Formula & Symmetry & Case & Theory & Remark & Volume [Å³ per atom] & observed \\
\hline
Ga4PAsSb2 & R3m & at 6 GPa & HISS & - & 23 & - \\
W3Ta2C5 & P-6m2 & - & HSE & - & 11 & - \\
In$_3$GaAl$_2$N$_6$ & P3m1 & - & GGA-PBEsol & - & 13 & - \\
Co$_2$SnGe$_2$ & P$\bar{3}$m1 & - & r²SCAN & - & 15 & - \\
ordered In$_{0.5}$Ga$_{0.5}$S & R3m & +1% uniaxial strain along [0001] & r2SCAN+D3(BJ) & - & 24 & - \\
NbV$_2$ & Fd$\bar{3}$m & - & SevenNet-l3i5 (machine-learned potential) & - & 15 & - \\
Y$_4$Fe$_4$BC$_3$ & I4mm & - & r²SCAN & - & 15 & - \\
Ta$_6$CN$_2$ & P312 & - & DFT-LDA & - & 13 & - \\
ordered SnS$_{0.2}$Se$_{0.8}$ & C2/m & - & r2SCAN+rVV10 & - & 26 & - \\
SrLi$_4$P$_2$ & R$\bar{3}$m & - & HSE & - & 18 & - \\
VGe2 & I4/mmm & - & r2SCAN+D3(BJ)-ATM & - & 14 & - \\
ordered Hg$_{0.75}$Zn$_{0.25}$Se$_{0.5}$Te$_{0.5}$ & Amm2 & - & PET-OMAD-S (machine-learned potential) & - & 30 & - \\
CoNi$_3$Ag$_2$ & P2/m & - & HSE & doubtful: the cell isn't fully relaxed & 14 & - \\
MgY2O4 & Fd-3m & - & OFR2 & - & 14 & - \\
chalcopyrite magnesium silicon diphosphide & I$\bar{4}$2d & - & PET-OMAD-S (machine-learned potential) & - & 21 & volume = 20.65 Å³/atom (diffraction) \\
MnRh$_2$Al$_3$ & P4/mmm & +3% biaxial strain in the (110) plane & r²SCAN & - & 14 & - \\
ordered Sc$_{0.5}$In$_{0.5}$N & Cmmm & - & r²SCAN & - & 12 & - \\
ScCu$_4$In & F$\bar{4}$3m & - & MS2 & - & 14 & - \\
dimercury difluoride & I4/mmm & - & HSE06+D3 & - & 19 & volume = 18.25 Å³/atom (diffraction) \\
LiCuInAlTe$_4$ & I$\bar{4}$ & +1% uniaxial strain along [110] & r²SCAN & - & 30 & - \\
Cs2AgCl7 & I4/mmm & +1.6% uniaxial strain along [001] & GGA-PBEsol & - & 30 & - \\
ordered AlAs$_{0.75}$Sb$_{0.25}$ & Pmm2 & -0.5% biaxial strain in the (001) plane & PET-OMAD-S (machine-learned potential) & - & 24 & - \\
Fe$_2$CoSi & I$\bar{4}$m2 & - & GGA-PBEsol & - & 11 & - \\
Ba3RhO6 & C2/m & - & GGA-PBEsol & not the ground state & 16 & - \\
AlBN$_2$ & P$\bar{4}$m2 & - & PET-MAD-S 1.6 (machine-learned potential) & - & 8 & - \\
Ga5N2As3 & R3m & - & r²SCAN & - & 18 & - \\
InGa$_5$NPSb$_4$ & Pmm2 & - & GGA-PBEsol & - & 24 & - \\
Zr$_2$TiAu & P4/mmm & +0.8% biaxial strain in the (100) plane & PET-OMat-S (machine-learned potential) & - & 20 & - \\
ordered Hf$_{0.5}$Zr$_{0.5}$SeTe & P$\bar{3}$m1 & - & rVV10 & - & 28 & - \\
GaBF4 & I-42m & - & HSE & - & 16 & - \\
ordered Ga$_{0.5}$Al$_{0.5}$Sb & R3m & -1.2% biaxial strain in the (0001) plane & GGA-PBEsol & - & 28 & - \\
AgIn$_3$As$_2$S$_2$ & P$\bar{4}$m2 & at 4.5 GPa & HSE & - & 25 & - \\